{"compound": "In3Ga2P3As2", "space_group": "Imm2", "system": "-0.5% biaxial strain in the (001) plane", "method": "SevenNet-l3i5 (machine-learned potential)", "cell volume per atom [Å3/atom]": 25.1}
{"compound": "ordered Ge0.5Sn0.5S0.5Se0.5", "space_group": "#160", "system": "-2% biaxial strain in the (0001) plane", "method": "DFT (LDA)", "cell volume per atom [Å3/atom]": 22.0}
{"compound": "α-BeCl2", "method": "rVV10", "cell volume per atom [Å3/atom]": 21.5, "expt.": "volume 22.58 Å³/atom (diffraction)"}
{"compound": "Hg3Zn3S5Se", "space_group": "#156", "method": "DFT-PBEsol", "cell volume per atom [Å3/atom]": 22.8}
{"compound": "NaAgPdH4", "space_group": "#131", "method": "SevenNet-l3i5 (machine-learned potential)", "remark": "doubtful: it relaxed to a cell whose proportions differ from the given one's by over 8%", "cell volume per atom [Å3/atom]": 11.9}
{"compound": "TiMoC", "space_group": "#160", "method": "DFT (LDA)", "cell volume per atom [Å3/atom]": 12.2}
{"compound": "CoNi3Cu8", "space_group": "#221", "system": "-1.2% biaxial strain in the (110) plane", "method": "DFT-PBE", "cell volume per atom [Å3/atom]": 13.8}
{"compound": "Sn2CGe", "space_group": "Pm", "method": "PET-OMat-S (machine-learned potential)", "cell volume per atom [Å3/atom]": 20.2}
{"compound": "Y2GaN3", "space_group": "#139", "method": "DFT-r2SCAN", "cell volume per atom [Å3/atom]": 13.3}
{"compound": "antifluorite K2O", "method": "PET-OMat-S (machine-learned potential)", "cell volume per atom [Å3/atom]": 22.7, "expt.": "volume 22.22 Å³/atom (diffraction)"}
{"compound": "ordered Si0.5Ge2.5P4", "space_group": "#6", "method": "PET-OMat-S (machine-learned potential)", "cell volume per atom [Å3/atom]": 23.3}
{"compound": "BaPbNb2O6", "space_group": "#123", "system": "P4/mmm order with 33% unlike pairs", "method": "DFT-r2SCAN", "cell volume per atom [Å3/atom]": 13.6}
{"compound": "MnFeTi2O6", "space_group": "#146", "system": "at 3 GPa", "method": "DFT-PBEsol", "cell volume per atom [Å3/atom]": 10.0}
{"compound": "ZrTi3O8", "space_group": "Cm", "system": "+3% biaxial strain in the (010) plane", "method": "CHGNet 0.3.0 (machine-learned potential)", "cell volume per atom [Å3/atom]": 12.9}
{"compound": "GaAlO3", "space_group": "#161", "method": "LAK", "cell volume per atom [Å3/atom]": 9.2}
{"compound": "TiMo", "space_group": "#65", "method": "DFT-PBEsol", "cell volume per atom [Å3/atom]": 15.4}